formula  space group  case  theory  result  measured
orthorhombic Al3PAs2  Pmm2  lattice fixed to that of Ga3PAs2  SCAN0  calculated smallest direct gap 2.916 eV  -
Sr2AuO2I  R-3m  -  vdW-DF2  calculated smallest direct gap 2.690 eV  -
LiBaBi  P-6m2  -  GW (G₀W₀@PBE)  calculated smallest direct gap 0.781 eV  -
monoclinic AlBiO3  C2/m  (001)-plane biaxial strain: +2%  hybrid DFT (HSE06)  calculated smallest direct gap 4.430 eV; energy relative to the unstrained cell 5.286 meV/atom; mean in-plane stress, positive in tension 3.486 GPa  -
monoclinic Ag2Al2SSe3  C2  [100] axis strained uniaxially by +2.4%  hybrid DFT (HSE06)  calculated smallest direct gap 2.461 eV  -
Na4RaP2  R-3m  -  hybrid DFT (HSE06)  calculated smallest direct gap 1.355 eV  -
tetragonal Ca2CdSe2F2  P-4m2  -  DFT (r2SCAN)  calculated smallest direct gap 2.537 eV  -
rhombohedral H3SBr  R3m  +3% [1-100] uniaxial strain, lateral dimensions fixed  DD-r²SCANH  calculated smallest direct gap 6.921 eV  -
trigonal BeZn5Te6  P3m1  -  hybrid DFT (HSE06)  calculated smallest direct gap 2.384 eV  -
zinc-blende SiGe  F-43m  (110)-plane biaxial strain: +1%  AM05  calculated smallest direct gap 1.279 eV  -
trigonal AlSbSiS  P3m1  -  rev-vdW-DF2  calculated smallest direct gap 0.718 eV  -
monoclinic Na2Ga2OSe3  C2  -  HISS+SOC  calculated smallest direct gap 3.444 eV  -
tetragonal Rb2TeBr4I2  I4/m  -  hybrid DFT (HSE06)  calculated smallest direct gap 2.803 eV; hole mass (harmonic mean over directions) 1.166 m_e; shear modulus (Hill average) 3.56 GPa; Young's modulus (Hill average) 9.19 GPa; elastic constant C11 11.85 GPa; elastic constant C12 3.41 GPa  -
rhombohedral SrNiF6  R-3m  at 4 GPa  M11  calculated smallest direct gap 9.698 eV  -
YInF6  Fm-3m  -  DFT (LDA)  calculated smallest direct gap 6.096 eV  -
trigonal Th2N2Se  P-3m1  [1-100] axis strained uniaxially by -2%  HISS+SOC  calculated smallest direct gap 2.869 eV  -
orthorhombic Cd4Se3Te  Pmm2  -  PBE0-1/3  calculated smallest direct gap 2.455 eV  -
β-tellurium(VI) oxide  -  [0001] axis strained uniaxially by +0.8%  hybrid DFT (HSE06)  calculated smallest direct gap 2.873 eV  -
wurtzite indium(III) phosphide  P6_3mc  -  DFT (LDA)  calculated smallest direct gap 0.630 eV  InP (P63mc): band gap = 1.42 eV (nanostructure, 300 K, photoluminescence)
tetragonal Cu4TiTe4  I-42m  -  r²SCAN+SOC  calculated smallest direct gap 1.233 eV  -
monoclinic Sc2AlN3  C2/m  -  DD-r²SCANH  calculated smallest direct gap 2.552 eV  -
InAlPAs  Pmm2  -  rMS-RPBEl  calculated smallest direct gap 1.080 eV  -
tetragonal MgCuP  P4/nmm  -  hybrid DFT (HSE06)  calculated smallest direct gap 1.292 eV  -
tetragonal Cs2SrF4  I4/mmm  at 2 GPa  hybrid DFT (HSE06)  calculated smallest direct gap 7.873 eV  -
γ′-gallium(II) selenide  R-3m  -  HSE06+D3(BJ)  calculated smallest direct gap 1.728 eV  GaSe (ε, P-6m2): smallest direct gap = 2.03 eV (single crystal, optical absorption)
rhombohedral HgCd3ZnTe5  R3m  -  r²SCAN0  calculated smallest direct gap 1.938 eV  -
orthorhombic Au3PSe4  Pmn2_1  -  hybrid DFT (HSE06)  calculated smallest direct gap 1.412 eV  -
monoclinic Cu2HgTiSSe3  Cm  -  HISS+SOC  calculated smallest direct gap 1.715 eV  -
hexagonal NaAlAsH  P6_3mc  [11-20] axis strained uniaxially by +2%  DFT (r2SCAN)  calculated smallest direct gap 2.889 eV  -
rutile (titania)  -  -  hybrid DFT (HSE06)  calculated smallest direct gap 3.361 eV  smallest direct gap = 3.2 eV (rutile)
rhombohedral Al5N2P3  R3m  lattice fixed to that of Ga5N2P3  DFT (r2SCAN)  calculated smallest direct gap 0.425 eV  -
monoclinic MgZn3Se4  Pm  -  hybrid DFT (HSE06)  calculated smallest direct gap 2.640 eV; hole mass (harmonic mean over directions) 0.364 m_e  -